DFT results

[LDA] KHF2 in I4/mcm, +0.75% uniaxial strain along [100]: static k value = 5
[PBE] lanthanum oxide in P6/mmm, P321 before optimization: static k value = 23; vs expt.: La2O3 (P-3m1): static permittivity 30 (approximate)
[PBEsol] 3C-SiC in F-43m, -1% biaxial strain in the (001) plane: static k value = 10; vs expt.: unstrained SiC (3C, F-43m): static permittivity 9.6 (298 K)
[PBE+D3(BJ)] S1 Sb2 Se1 Te1 in R3m, -0.75% isotropic strain within the (0001) plane (remark: doubtful): static k value = 107
[PBEsol] InGaAlN3 in Cm (remark: doubtful): static k value = 11
[PBEsol] B3 aluminum antimonide, under uniaxial strain of -2.4% in the [110] direction: static k value = 13; vs expt.: unstrained AlSb (cubic, F-43m): static permittivity 11.21
[PBE] HgSe in P3221 (remark: doubtful): static k value = 17; vs expt.: HgSe (zincblende, F-43m): static permittivity 25.6 (low frequency)
[PBE] ordered Sc0.75In0.25N in C2/m: static k value = 50
[PBE] SnSi4C5 in P3m1: static k value = 11
[r2SCAN] gamma-silver iodide, +3% isotropic strain within the (001) plane: static k value = 7; vs expt.: unstrained AgI (sphalerite, F-43m): static permittivity 10
[PBEsol] ordered Mg0.5Zn0.5O in P4/mmm, +1.5% isotropic strain within the (001) plane: static k value = 19
[PBE] cubic aluminum phosphide, in the GaP lattice: static k value = 10; vs expt.: unstrained AlP (F-43m): static permittivity 9.8 (300 K)
[PBE+D3(BJ)] S1 Se1 Zr1 in P-3m1, in the SnSSe lattice (remark: doubtful): static k value = 44
[PBEsol] cesium hexabromoselenate in Fm-3m, under uniaxial strain of +1.2% in the [111] direction: static k value = 8
[PBEsol] ordered Si0.25Ge0.75C in P-43m: static k value = 11
[PBE] Cd1 Mg1 O6 Sn2 in R3, under an applied pressure of 16 GPa: static k value = 10
[PBEsol] ordered LiCl0.5Br0.5 in P3m1, +1% isotropic strain within the (0001) plane: static k value = 5
[PBEsol] K1 Li1 Se1 in P4/nmm: static k value = 8
[PBEsol] Mg3 P1 Sb1 in P3m1, under an applied pressure of 2 GPa (remark: doubtful): static k value = 23
[PBEsol] Al4 As2 P1 Sb1 in R3m (remark: doubtful): static k value = 12
[LDA] lithium metasilicate in Cmc21, -0.8% isotropic strain within the (100) plane: static k value = 6; vs expt.: unstrained Li2SiO3 (Cmc21): static permittivity 6.7 (1 kHz to 10 MHz)
[PBEsol] delafossite ScAgO2: static k value = 13
[PBEsol] rock-salt RbCl in Fm-3m: static k value = 5; vs expt.: static permittivity 4.91
[PBE] scandium oxide in P6/mmm: static k value = 15; vs expt.: Sc2O3 (phase not stated): static permittivity 14 (single crystal, 298 K, 50 Hz to 50 kHz)
[PBEsol] C1 Si13 in R3 (remark: doubtful): static k value = 15
[PBEsol] double perovskite strontium gallium tantalate in Fm-3m: static k value = 35; vs expt.: Sr2GaTaO6 (complex perovskite): static permittivity 27 (at microwave frequency)
[PBEsol] ordered Cd0.75Zn0.25Se in Pm (remark: doubtful): static k value = 12
[PBEsol] In1 N3 Sc1 Y1 in I4mm (remark: doubtful): static k value = 80
[RPBE+D3] rock-salt lithium fluoride, +1% isotropic strain within the (001) plane: static k value = 14; vs expt.: unstrained LiF (Fm-3m): static permittivity 9 (298 K, dc)
[PBEsol] 2H-copper aluminum oxide, +2.4% isotropic strain within the (0001) plane: static k value = 10; vs expt.: unstrained CuAlO2 (R-3m): static permittivity 9.3 (single crystal, in the basal plane, infrared reflectance and fringe fit)
[PBEsol] wurtzite beryllium oxide, under uniaxial strain of -1.6% in the [0001] direction: static k value = 7; vs expt.: unstrained BeO (wurtzite, P63mc): static permittivity 6.5 (293 K, at 1 MHz)
[PBEsol] zinc-blende BP in F-43m, -4.5% uniaxial strain along [111], other dimensions held: static k value = 10; vs expt.: unstrained BP (F-43m): static permittivity 11